{"formula": "α-BiB₃O₆", "xc": "HSE06+D3", "calculated band gap [eV]": 5.32, "measured": "band gap 4.55 eV (single crystal)"}
{"formula": "Magnéli phase V₅O₉", "xc": "vdW-DF2", "calculated band gap [eV]": 0.00, "measured": "band gap 0.2 eV"}
{"formula": "scheelite-type CaMoO4", "sg": "I41/a", "case": "on the r2SCAN structure", "xc": "G₀W₀@HSE06", "calculated band gap [eV]": 6.07, "measured": "band gap 3.79 eV (tetragonal scheelite, powder, UV-vis diffuse reflectance)"}
{"formula": "NbBr₅", "sg": "P1̄", "case": "at the r2SCAN+rVV10 geometry", "xc": "HSE06 with spin-orbit coupling", "calculated band gap [eV]": 2.27, "measured": "NbBr5 (phase not stated): band gap 2.0 eV"}
{"formula": "monoclinic B2S3", "sg": "P21/c", "xc": "rev-vdW-DF2", "calculated band gap [eV]": 1.87, "measured": "B2S3 (phase not stated): band gap 3.7 eV"}
{"formula": "δ-NaAsSe₂", "xc": "r2SCAN meta-GGA", "calculated band gap [eV]": 1.35, "measured": "NaAsSe2 (gamma, monoclinic Pc): band gap 1.87 eV (powder, 300 K, diffuse reflectance)"}
{"formula": "CaTe₂O₅", "sg": "P2₁/c", "xc": "BLYP", "calculated band gap [eV]": 3.70}
{"formula": "tetragonal Na₃PS₄", "xc": "LAK", "calculated band gap [eV]": 2.95, "measured": "band gap 4.05 eV (powder, UV-vis diffuse reflectance)"}
{"formula": "SrGa₂S₄", "sg": "Fddd", "case": "based on the r2SCAN crystal structure", "xc": "HSE06 hybrid DFT", "calculated band gap [eV]": 3.99, "measured": "band gap 4.4 eV (orthorhombic)"}
{"formula": "Cu₃N", "sg": "Pm3̄m", "case": "based on the r2SCAN crystal structure", "xc": "an optimally tuned hybrid with spin-orbit coupling", "calculated band gap [eV]": 0.81, "measured": "optical gap 1.92 eV (anti-ReO3, UV-vis absorption)"}
{"formula": "pyrite-type RuO₂", "xc": "r2SCAN+D3", "calculated band gap [eV]": 0.00, "measured": "RuO2 (phase not stated): band gap 0 eV (metallic, no gap)"}
{"formula": "pyrite-type OsS2", "sg": "Pa-3", "case": "on the r2SCAN structure", "xc": "DD-RSH-CAM", "remark": "without spin–orbit coupling, which may invert its bands", "calculated band gap [eV]": 0.72, "measured": "optical gap 2.0 eV (300 K, direct)"}
{"formula": "PrB6", "sg": "Pm-3m", "xc": "r2SCANh", "remark": "4f levels left out", "calculated band gap [eV]": 0.00}
{"formula": "smithsonite (ZnCO3)", "sg": "R-3c", "xc": "HSE06 hybrid DFT", "calculated band gap [eV]": 5.80}
{"formula": "BaMnO3", "sg": "P63mc", "xc": "DFT (PBEsol)", "calculated band gap [eV]": 1.67}
{"formula": "Y3Fe5O12", "sg": "Ia-3d", "case": "on the r2SCAN+U structure", "xc": "HSE06 hybrid DFT", "calculated band gap [eV]": 3.24, "measured": "band gap 2.8 eV"}